MgTeMoO6 [P21212], sheet, 2 layers / HISS+SOC / EA 4.6 eV
BBaS3 [P1, #1] / DD-RSH-CAM / calculated maximum bandgap in the neighbourhood of the Fermi energy 3.572 eV / calculated ε(lowest unoccupied) − ε(highest occupied) 3.572 eV
AuCTi3 [Cmcm, #63], neutral Ti-on-Au antisite (Ti_Au), 30 atoms per supercell, pure elements as reference / DFT-r2SCAN / defect formation enthalpy ΔHf 1.8 eV
ordered Sn0.25Si0.25Ge0.5 (010) [Imm2, #44], 13.6 Å layer with hydrogen surface passivation / HSE12 / EA 3.8 eV
Co2NiTe6 [P-31m, #162], nanosheet, 2-layer / MS1 / N(E) within ~0.2 eV of EF 0.326 states/eV per atom
Pb2STe [R3m] / DFT (LDA) / atomic volume 29 Å³/atom
I8NbO2Rb2V [P-1, #2] / DFT (LDA) (remark: doubtful: it includes the strain energy of another functional's geometry) / energy relative to the composition-weighted average of RbVOI4 and RbNbOI4 in their C2/m forms 6.386 meV per atom
C3N3Nb2W4 [P3m1, #156] / TPSS / N(E) within ~0.4 eV of EF 0.272 states/eV per atom
FeS6Ta2 [C2/m, #12], nanosheet, layer number N = 1 / SCAN+rVV10 (remark: doubtful: it includes the strain energy of another functional's geometry) / ΔHf -0.9 eV per atom
HgSe4SnTl2 [I-42m, #121] / DFT (LDA) / calculated maximum bandgap in the neighbourhood of the Fermi energy 0.610 eV / calculated ε(lowest unoccupied) − ε(highest occupied) 0.610 eV [experiment: band gap 1.26 eV]
OP3S4Sc8 [R-3m, #166], substitutional Te on the S site (Te_S) (site 1 of 2), 1 out of 8 / r2SCAN+SOC (remark: doubtful: it includes the strain energy of another functional's geometry) / ΔE_sub 1.7 eV
Cu3TaTi3 [P6mm, #183] / EAM (force field) / isotropic aggregate VS 2.024 km s⁻¹ / Debye characteristic temperature from elastic data 274.7 K
Pd13Sn2 [P-1, #2], neutral Pd-on-Sn antisite (Pd_Sn), supercell of 30 atoms / r2SCAN+D3(BJ)-ATM / N(E) within ~0.4 eV of EF 1.177 states/eV per atom
Mo3ReS4Se4 [Pmm2, #25], neutral Se-on-Mo antisite (Se_Mo) (site 3 of 3), 24 atoms per supercell, pure elements as reference / rVV10 / defect formation enthalpy ΔHf 5.3 eV
HfTi4C5 [I4/m], (100) surface, 10.3 Å film / r2SCAN+D3(BJ)+SOC / N(E) within ~0.2 eV of EF 0.158 states/eV per atom
Ir2NiO6 (001) [P42/mnm, #136], 4.6 Å thick layer / DFT-PBEsol (remark: doubtful) / net magnetization 0.2 μB/atom